r2SCAN+rVV10 run on orthorhombic Ba₄In₆O₁₃ (space group Iba2, #45) finished: enthalpy of formation = -2.26 eV/atom
DFT (r2SCAN) run on tetragonal ZnZr₈N₄ (space group I4/m, #87), Bi at infinite dilution finished: solution enthalpy ΔH_sol of bismuth = -1.36 eV, heat of solution of bismuth at its solubility limit = -0.43 eV, Bi impurity relaxation volume Ω_rel = 4.7 Å³
DFT (r2SCAN) run on WC-type niobium(III) nitride finished: enthalpy of formation = -1.34 eV/atom [experiment: NbN (phase not stated): formation enthalpy = -235.1 kJ/mol (298 K)]
RPBE run on orthorhombic ZrNiZn₄(001) surface (space group Pmma, #51) (remark: on the Ni side of (001), C next to Ni and Zr, O to Zr) finished: RPBE activation energy for CO₂* dissociation = 0.91 eV, RPBE energy of the CO₂ dissociation transition state relative to the gas-phase molecule and clean surface = -0.30 eV
PBE0 run on cubic barium calcium tungsten oxide finished: calculated band gap = 5.07 eV [experiment: Ba2CaWO6 (I4/m): band gap = 3.6 eV (powder, diffuse reflectance)]
r2SCAN+rVV10 run on tetragonal MgBeSn₂P₄(103) surface (space group I4̄, #82) (remark: may be polar) finished: surface energy = 1.04 J/m^2
DFT (r2SCAN) run on tetragonal Sc₂WO₆ (space group P4₂/mnm, #136) finished: mean atomic volume = 11.7 Å^3/atom
DFT (PBEsol) run on orthorhombic La₃Si(010) surface (space group Pnma, #62) finished: electron work function = 2.70 eV
r2SCAN+rVV10 run on monoclinic AgBi₆S₉ (space group C2/m, #12) finished: mean atomic volume = 25.1 Å^3/atom [experiment: volume = 25.48 Å³/atom (diffraction)]
hybrid DFT (HSE06) run on tetragonal In₂AsP (space group P4̄m2, #115) finished: calculated direct gap Eg^dir = 0.89 eV
r2SCAN+rVV10 run on Al (space group Fm-3m) finished: enthalpy of formation = 0.00 eV/atom
a search for surface states (r2SCAN+rVV10, from the crystal's gap and with no slab) run on monoclinic ZnSnBiAs (space group Cc, #9) (remark: with no slab calculated) finished: calculated surface Eg with a semi-local functional = 0.00 eV
DFT (PBEsol) run on tetragonal Cu₈Ge(100) surface (space group I4/mmm, #139) finished: surface energy = 1.69 J/m^2
r2SCAN+rVV10 run on orthorhombic LaCu₄Zn₂ (space group Pnma, #62) finished: K0 = 103 GPa
DFT (r2SCAN) run on Mn3NiP2 (space group Pmc21) finished: mean atomic volume = 12.7 Å^3/atom
DFT (r2SCAN) run on cubic HfW₃₁ (space group Fm3̄m, #225) finished: enthalpy of formation = -0.01 eV/atom